{"formula": "NiRhVTa5", "sg": "P1, no. 1", "xc": "r2SCAN", "mean atomic volume [A^3/atom]": 16.0}
{"formula": "TiIn2Se3", "sg": "P21/m, no. 11", "xc": "rev-vdW-DF2", "density [g/cm³]": 5.718, "average distance from each atom to its closest neighbor [angstrom]": 2.700, "length of lattice vector a [angstrom]": 7.776, "lattice parameter b [angstrom]": 3.744, "lattice parameter c [angstrom]": 10.34, "lattice angle β of the conventional cell [degrees]": 97.05}
{"formula": "Zr2ZnFeO6", "sg": "R3, no. 146", "xc": "PET-OMat-S (machine-learned potential)", "elastic stiffness coefficient c44 [GPa]": 17.52, "Hill-averaged Poisson ratio": 0.422, "polycrystalline longitudinal sound velocity [km/s]": 5.742, "polycrystalline transverse sound velocity [km/s]": 2.106, "θD from elastic constants [K]": 309.6}
{"formula": "Ta3W5", "sg": "R32", "xc": "r2SCAN", "mean atomic volume [A^3/atom]": 16.9}
{"formula": "AuCuCl6", "sg": "R-3", "xc": "PBEsol+DMFT", "largest long-lived d-shell local moment in the paramagnetic state [μB]": 0.000, "max. d-shell μ_inst [μB]": 0.255}
{"formula": "AlRu5Nb2", "sg": "Pmmm, no. 47", "xc": "PET-OMat-S (machine-learned potential)", "bulk elastic modulus [GPa]": 230}
{"formula": "Sn3U", "sg": "Pm-3m, no. 221", "xc": "HSE06", "remark": "not the ground state; doubtful", "net magnetization [μB/atom]": 0.65}
{"formula": "SnInNi3S2", "sg": "R-3m, no. 166", "case": "(0001)-plane biaxial strain: +1.5%", "xc": "PET-MAD-S 1.6 (machine-learned potential)", "mean atomic volume [A^3/atom]": 16.5}
{"formula": "MnMoWV", "sg": "P42/mmc, no. 131", "case": "+1% axial strain in the [001] direction", "xc": "r²SCAN-L", "electronic density of states near the Fermi level (within about 0.2 eV) [states/eV per atom]": 0.427}
{"formula": "OsLaSbO6", "sg": "P312, no. 149", "xc": "CHGNet 0.3.0 (machine-learned potential)", "mean atomic volume [A^3/atom]": 14.2}
{"formula": "Tl4MnSnF12", "sg": "R-3m", "case": "-0.5% biaxial strain in the (0001) plane", "xc": "MACE-MPA-0 (machine-learned potential)", "mean atomic volume [A^3/atom]": 19.7}
{"formula": "SiH3BrClF", "sg": "Pnma", "xc": "HISS", "remark": "doubtful", "harmonic mean of the directional hole effective masses [m_e]": 3.505}
{"formula": "RuSc4", "sg": "R-3m, no. 166", "xc": "PBEsol+DMFT", "largest long-lived d-shell local moment in the paramagnetic state [μB]": 0.027, "max. d-shell μ_inst [μB]": 1.453, "effective mass enhancement": 1.008}
{"formula": "SbAl4PAs4", "sg": "Imm2, no. 44", "case": "under 4 GPa", "xc": "r2SCAN", "length of lattice vector a [angstrom]": 3.939, "lattice parameter b [angstrom]": 3.947, "lattice parameter c [angstrom]": 29.59, "density [g/cm³]": 4.045, "average distance from each atom to its closest neighbor [angstrom]": 2.429, "d_min(Sb–first shell) [angstrom]": 2.741}
{"formula": "WVCN", "sg": "P3m1, no. 156", "xc": "PBEsol", "mean atomic volume [A^3/atom]": 9.5}
{"formula": "GaAg2AuLa4", "sg": "R-3m, no. 166", "xc": "r2SCAN", "E_f [eV/atom]": -0.52}
{"formula": "Fe2As2N3Br3", "sg": "P1, no. 1", "case": "same cell size and shape as Fe2P2N3Br3", "xc": "MS0", "harmonic mean of the directional hole effective masses [m_e]": 0.885, "maximum site-projected spin moment [μB]": 3.592}
{"formula": "Sn2VHfS8", "sg": "P3m1, no. 156", "case": "antiferromagnetic order between adjacent (10-10) planes", "xc": "rVV10", "calculated band gap Eg [eV]": 0.00}
{"formula": "TiCrSiC3", "sg": "P3m1, no. 156", "case": "same cell size and shape as WTiSiC3", "xc": "WC", "net magnetization [μB/atom]": 0.33}
{"formula": "C12H8AgN5O3", "sg": "C2, no. 5", "case": "under 4 GPa", "expt.": "C12H8AgN5O3 (C2) at ambient pressure: volume = 11.46 Å³/atom (293 K, diffraction)", "xc": "HSE06+D3(BJ)", "mean atomic volume [A^3/atom]": 9.2}
{"formula": "Au2GeS3", "sg": "Imm2, no. 44", "xc": "PET-OMat-S (machine-learned potential)", "remark": "without LO-TO splitting", "highest optical phonon frequency at Γ [cm^-1]": 328}
{"formula": "antiperovskite SnBa3O", "sg": "Pm-3m, no. 221", "xc": "MACE-MPA-0 (machine-learned potential)", "polycrystalline shear modulus in the Voigt-Reuss-Hill approximation [GPa]": 24.14, "aggregate Young's modulus Y (VRH) [GPa]": 60.40, "elastic stiffness coefficient c11 [GPa]": 73.86, "elastic stiffness coefficient c12 [GPa]": 23.67, "elastic stiffness coefficient c44 [GPa]": 23.53, "Hill-averaged Poisson ratio": 0.251}
{"formula": "LiRbH2Br2Cl2", "sg": "P1, no. 1", "xc": "PET-MAD-S 1.6 (machine-learned potential)", "mean atomic volume [A^3/atom]": 25.5}
{"formula": "Cd2Nb2O7", "sg": "C2/m", "case": "on the lattice of Mg2Nb2O7", "xc": "HSE06+BSE", "binding energy of the lowest zero-momentum exciton [eV]": 0.819, "energy of the lowest optically active exciton [eV]": 3.906, "real part of the complex refractive index at 589 nm with excitonic effects": 2.090}